rhombohedral antimony(III) telluride (R-3c) by r2SCAN → volume per atom 36.3 Å3/atom; vs experiment: Sb2Te3 (R-3m): volume = 31.24 Å³/atom (diffraction)